CrLaGe<sub>3</sub> (No. 194), ε<sub>biax</sub> = +1.5% in the (10-10) plane
functional: DFT-PBEsol
density of states within about 0.2 eV of the Fermi level: 0.376 states/eV per atom
spin polarisation near the Fermi level: -53.43 %
largest spin moment on one atom: 1.389 μB
energy relative to the unstrained cell: 5.277 meV/atom
mean in-plane stress, positive in tension: 3.108 GPa
observed: unstrained CrLaGe3 (hexagonal perovskite, P63/mmc): ordered moment 1.4 μB (for Cr, 5 K, neutron powder diffraction)

Cu<sub>3</sub>AgO<sub>2</sub> (No. 64), ε<sub>biax</sub> = +2% in the (001) plane
functional: PBE0
calculated smallest direct gap: 2.633 eV

Cd<sub>2</sub>MgTe<sub>3</sub> (No. 156), +2% (0001) biaxial strain, out-of-plane dimension fixed
functional: DFT-PBEsol
remark: doubtful
static dielectric constant: 11.1

Bi<sub>5</sub>SbSe<sub>4</sub>Te<sub>5</sub> (No. 156)
functional: SevenNet-0+D3(BJ) (machine-learned potential)
formation energy: -0.30 eV/atom